{"formula": "epsilon-Bi2O3", "sg": "Pccn", "case": "under biaxial strain of +3% in the (100) plane", "xc": "DFT (r2SCAN)", "length of lattice vector a [Å]": 4.941, "unit-cell parameter b [Å]": 13.07, "lattice parameter c [Å]": 5.771, "density [g/cc]": 8.305, "average nearest-neighbor distance ⟨dNN⟩ [Å]": 2.114, "minimum distance from Bi to its nearest neighbors [Å]": 2.097, "experimental value": "Bi2O3 (Pccn): a = 4.955, b = 12.73, c = 5.585 Å (293 K, diffraction, on the paper's own axes); unstrained Bi2O3 (P21/c): density 9.33 g/cm³ (296.45 K)"}
{"formula": "Ta2Ti2GeSi", "sg": "P4mm", "case": "[110], [001] shear strain component = +2.25%", "xc": "DFT (PBEsol)", "softest optical mode frequency at q = 0 (negative if unstable) [cm^-1]": 83.12}
{"formula": "NbVBr6", "sg": "I4/mmm", "xc": "DFT (r2SCAN)", "highest spin magnetic moment among all atomic sites [μB]": 2.562}
{"formula": "chalcopyrite AgAlS2", "case": "uniaxial [001] strain of +2%, laterally clamped", "xc": "DFT (r2SCAN)", "calculated Eg (direct) [eV]": 2.448, "experimental value": "unstrained AgAlS2 (I-42d): band gap 3.13 eV (single crystal, room-temperature gap)"}
{"formula": "TiPtZn", "sg": "Cmcm", "xc": "DFT (PBEsol)", "average DOS within approximately ±0.2 eV of the Fermi level [states/eV per atom]": 0.472, "polycrystalline shear modulus in the Voigt-Reuss-Hill approximation [GPa]": 53.64, "Young's modulus (Voigt–Reuss–Hill average) [GPa]": 146.0, "Drude plasma energy ħω_p averaged over directions [eV]": 3.374, "mean ρ0 × λ over crystal directions [10⁻¹⁶ Ω m²]": 17.39, "isotropic Poisson ratio (VRH)": 0.361}
{"formula": "Be3CdSe2Te2", "sg": "R3m", "xc": "DFT (PBEsol)", "directional harmonic mean hole mass ⟨1/mh*⟩⁻¹ [mₑ]": 0.345, "polycrystalline shear modulus in the Voigt-Reuss-Hill approximation [GPa]": 31.78, "Young's modulus (Voigt–Reuss–Hill average) [GPa]": 81.06, "elastic constant C11 [GPa]": 102.9, "elastic constant C12 [GPa]": 35.39}
{"formula": "NaLaIn2Cl6", "sg": "R3", "xc": "r2SCAN0+SOC", "remark": "doubtful: the step to a band edge, which was taken from another method's bands, may not hold here", "calculated band gap Eg [eV]": 5.69}
{"formula": "Sc2ZrPdPt2", "sg": "C2/c", "case": "+2% biaxial strain parallel to (001), zero out-of-plane strain", "xc": "MS-PBEl", "calculated band gap Eg [eV]": 0.00}
{"formula": "MgCd5Zn4Sn2", "sg": "I4/mmm", "xc": "DFT (r2SCAN)", "average DOS within approximately ±0.4 eV of the Fermi level [states/eV per atom]": 0.324, "maximum phonon frequency at Γ (simulation cell) [cm^-1]": 213.0}
{"formula": "CoMo3", "sg": "Immm", "case": "ε_[001] = +0.5%, uniaxial", "xc": "DFT (r2SCAN)", "first-shell Co bond distance (max.) [Å]": 3.135}
{"formula": "MnRh2Ga", "sg": "Fm-3m", "case": "uniaxial [001] strain of +1.5%, laterally clamped", "xc": "hybrid DFT (HSE06)", "calculated band gap Eg [eV]": 0.00}
{"formula": "BaZnOTe", "sg": "P3m1", "xc": "mTASK", "CBM effective mass [mₑ]": 0.21}